Computed values

tetragonal Ni3Cu [I4/mmm], (100)-oriented surface, t_film = 7.1 Å | DFT (PBE) | magnetic moment: 0.44 μB per atom
monoclinic PdSeS [P21/c] | RPBE | density of states within about 0.4 eV of the Fermi level: 0.225 states/eV per atom
trigonal TaSnSe4 [P-3m1], Bi-on-Ta substitution, substitution level 1/4 | r2SCAN+rVV10 | density of states within about 0.4 eV of the Fermi level: 0.210 states/eV per atom
monoclinic NbSn2S4Se2 [Cm], 2D sheet, N = 2 layers | DFT-LDA | density of states within about 0.2 eV of the Fermi level: 0.217 states/eV per atom
spinel CdIn2S4 | r2SCAN meta-GGA | density: 4.793 g/cm³ | mean distance to the nearest neighbour: 2.570 Å | lattice constant a: 10.92 Å | mean distance from Cd to its 4 nearest neighbours: 2.547 Å; vs experiment: density = 4.934 g/cm³ (spinel, X-ray density), a = 10.797 Å
AlAs, slab model of the (110) surface, thickness ≈ 12 Å | DFT-LDA | theoretical band gap: 1.02 eV
cubic Sr2TiSnO6 [Fm-3m] | DFT (PBEsol) | formation energy: -2.76 eV per atom
monoclinic Nb2CN [Pm], O-on-C substitution (site 1 of 3), substitution level 1/6 | DFT (PBEsol) | lattice constant a: 4.433 Å | lattice constant b: 4.400 Å | lattice constant c: 7.023 Å | mean distance from the doped site to its 6 nearest neighbours: 2.344 Å | change in volume per atom: 0.456 %
orthorhombic TiGeO4 [Cmmm], (010)-oriented surface, t_film = 9.8 Å | DFT (PBE) | mean distance to the nearest neighbour: 1.899 Å | distance between the film's outermost nuclei: 9.010 Å | shortest distance between two atoms: 1.826 Å
monoclinic BiSb5Se3Te6 [Cm] | PET-OMat-S+D3(BJ) (machine-learned potential) | formation energy: -0.22 eV per atom
3R-TaS2, 2D sheet, N = 2 layers | DFT (PBE) | density of states within about 0.2 eV of the Fermi level: 0.733 states/eV per atom
Li4Mg4AsP3 [P-43m] | rev-vdW-DF2 | volume: 18.4 Å³ per atom
ThCr2Si2-type SrCo2P2, (101)-oriented surface, t_film = 7.1 Å | SevenNet-0 (machine-learned potential) | surface energy: 0.81 J/m²
tetragonal Ti5Te4 [I4/m], neutral native Ti interstitial, 27-atom cell, Te-rich growth conditions | PET-OMat-S (machine-learned potential) | formation energy: 2.82 eV
tetragonal PbTiO3 [P4mm] | DFT (PBE) | static dielectric constant: 33.2; vs experiment: static permittivity = 200 (perovskite, approximate value)
rock salt RbH, (110)-oriented surface, t_film = 16.8 Å | TPSS | ionization energy: 3.28 eV